orthorhombic HfTi₃O₈ (No. 21), under biaxial strain of +4.5% in the (010) plane / GFN1-xTB (tight binding) / calculated smallest direct gap 1.578 eV
trigonal AlBN₂ (No. 156), under biaxial strain of -3% in the (0001) plane / GW (G0W0 from PBEsol) / calculated smallest direct gap 6.619 eV
low-temperature monoclinic CsH₂PO₄ / PBE / calculated smallest direct gap 5.190 eV
Si2CN4 (Aea2) / PBE / calculated smallest direct gap 4.416 eV
trigonal MgZnSe₂ (No. 156) / HSE06@PBE / calculated smallest direct gap 2.689 eV
tetragonal BaMoS₄ (No. 88), -3% strain applied along the [001] axis / AM05 / calculated smallest direct gap 1.136 eV
monoclinic InSc₅N₆ (No. 8) / PBE / calculated smallest direct gap 1.800 eV
cubic GeTiO₄ (No. 216), in the unit cell of GeSiO₄ / PBE0 / calculated smallest direct gap 7.755 eV
monoclinic TaNb₂VO₁₀ (No. 6) / PBEsol / calculated smallest direct gap 1.685 eV
monoclinic YSc₃InN₅ (No. 8), +3.6% strain applied along the [010] axis / PBE / calculated smallest direct gap 1.289 eV
ilmenite-type NaNbO3 (R-3) / mBJ / calculated smallest direct gap 4.909 eV [experimental value: NaNbO3 (Pbcm): smallest direct gap = 4.45 eV (295 K, spectroscopic ellipsometry)]
α-GeSe, under biaxial strain of +2% in the (100) plane / HSE06@PBE / calculated smallest direct gap 1.524 eV [experimental value: unstrained GeSe (Pnma): smallest direct gap = 1.15 eV (single crystal, room-temperature absorption)]
orthorhombic Bi₂Se₃ / HSE03 / calculated smallest direct gap 1.395 eV [experimental value: Bi2Se3 (tetradymite, R-3m): band gap = 0.27 eV (298 K)]
quartz-type GaAsO₄ / HSE03 / calculated smallest direct gap 4.930 eV
trigonal GeC₅ (No. 156) / optB88-vdW / calculated smallest direct gap 2.430 eV
rhombohedral BiSbTe₃ (No. 160), under biaxial strain of -0.75% in the (0001) plane / HSE06 / calculated smallest direct gap 0.360 eV
orthorhombic CdSiO₃ (No. 31), at a pressure of 2 GPa / PBE / calculated smallest direct gap 1.762 eV [experimental value: CdSiO3 (P21/c) at ambient pressure: band gap = 5.1 eV (powder, 10 K, synchrotron UV-VUV luminescence excitation edge)]
GaAlBN3 (P3m1) / PBEsol0 / calculated smallest direct gap 5.440 eV
ilmenite CdSnO3 (R-3), +1.6% uniaxial strain along [0001] / HSE06@PBE / calculated smallest direct gap 2.718 eV [experimental value: unstrained CdSnO3 (ilmenite, R-3): band gap = 3.07 eV]
monoclinic TaNbO₅ (No. 6) / PBEsol / calculated smallest direct gap 2.540 eV
monoclinic GeHf₂N₄ (No. 6) / mBJ / calculated smallest direct gap 2.379 eV
Al3InP4 (Amm2) / AM05 / calculated smallest direct gap 1.444 eV
monoclinic GaAl₃N₄ (No. 6), under biaxial strain of +2% in the (010) plane / HSE06@PBE / calculated smallest direct gap 4.484 eV [experimental value: GaAl3N4 (alloy, P63mc): band gap = 5.2 eV (film, doped, 295 K, photoluminescence)]
orthorhombic HfSnO₄ (No. 51) / PBEsol0 / calculated smallest direct gap 5.514 eV
rutile (TiO₂) / GW (G0W0 from PBE) / calculated smallest direct gap 3.173 eV [experimental value: smallest direct gap = 3.2 eV (rutile)]
SnSiO4 (Cmmm), +0.5% uniaxial strain along [100] / GW (G0W0 from LDA) / calculated smallest direct gap 3.789 eV
cubic CsRbAgBiCl₆ (No. 216) / HSE06 / calculated smallest direct gap 3.835 eV
hexagonal MoSSe (No. 187), under biaxial strain of -0.75% in the (0001) plane / HSE06 / calculated smallest direct gap 1.512 eV
MgCdZn2O4 (R3m), +1.5% biaxial strain in the (0001) plane, other dimensions held / PBE / calculated smallest direct gap 0.532 eV
HfZrSi2O8 (I-4m2), -1.6% uniaxial strain along [100] / HSE06@PBE / calculated smallest direct gap 7.505 eV
Li2NbAsO6 (R3) / r2SCAN / calculated smallest direct gap 3.320 eV
4H-GeC (P63mc), started as P63mc / LDA / calculated smallest direct gap 3.103 eV